Simulation summary

| formula | space group | system | method | remark | result | expt. |
|---|---|---|---|---|---|---|
| YRuRhSn | F-43m | - | PBEsol | - | density of electronic states g(E) within roughly 0.2 eV on either side of the Fermi level 0.139 states/eV per atom; VRH shear modulus G 79.26 GPa; isotropic Young's modulus in the Voigt–Reuss–Hill (VRH) scheme 204.5 GPa; elastic constant C11 271.0 GPa; elastic constant C12 108.2 GPa; elastic constant C44 77.86 GPa | - |
| CsRbPdSe2 | Imm2 | - | PBEsol | - | CBM effective mass 0.74 mₑ | - |
| W3ReS4Se4 | Pmm2 | substitutional phosphorus on the selenium site (PSe) (site 2 of 2), 1 in 8 | r2SCAN | - | density of electronic states g(E) within roughly 0.4 eV on either side of the Fermi level 0.284 states/eV per atom; electron spin polarization in an energy window around EF 4.14 %; net magnetic moment of the simulation cell (spin only) 0.549 Bohr magnetons; maximum site-projected spin moment 0.276 Bohr magnetons | - |
| Hf4Co7Ge6 | Im-3m | substitutional tin on the cobalt site (SnCo) (6-fold site), 1 in 14 | r2SCAN | - | ΔE_sub 4.02 eV | - |
| Ti7VCN7 | R3m | substitutional arsenic on the nitrogen site (As_{N}) (site 5 of 7), 4.76% As | r2SCAN | - | a-axis lattice constant 3.018 Å; lattice parameter c 59.38 Å; mean distance between the dopant and its 6 nearest neighbours 2.404 Å; volume change per atom 3.372 % | - |
| SrTl2O2 | R-3m | - | rev-vdW-DF2 | doubtful: it relaxed to a cell whose proportions differ from the given one's by over 8% | VRH shear modulus G 19.42 GPa; isotropic Young's modulus in the Voigt–Reuss–Hill (VRH) scheme 49.44 GPa; Poisson's ratio (Voigt–Reuss–Hill average) 0.273 | - |
| Au2SiO3 | Cc | - | r2SCAN | - | calculated density 9.058 g/cm³; a-axis lattice constant 6.451 Å; interaxial angle β in the conventional cell 110.5 °; mean separation ⟨d⟩ between silicon and its 4 closest neighbors 1.635 Å | - |
| D019 Fe3Ga | P6_3/mmc | - | HSE06 | - | density of electronic states g(E) within roughly 0.4 eV on either side of the Fermi level 0.396 states/eV per atom; electron spin polarization in an energy window around EF -42.97 %; maximum site-projected spin moment 2.872 Bohr magnetons | Fe3Ga (Fm-3m): ordered moment 2.5 μB (for Fe) |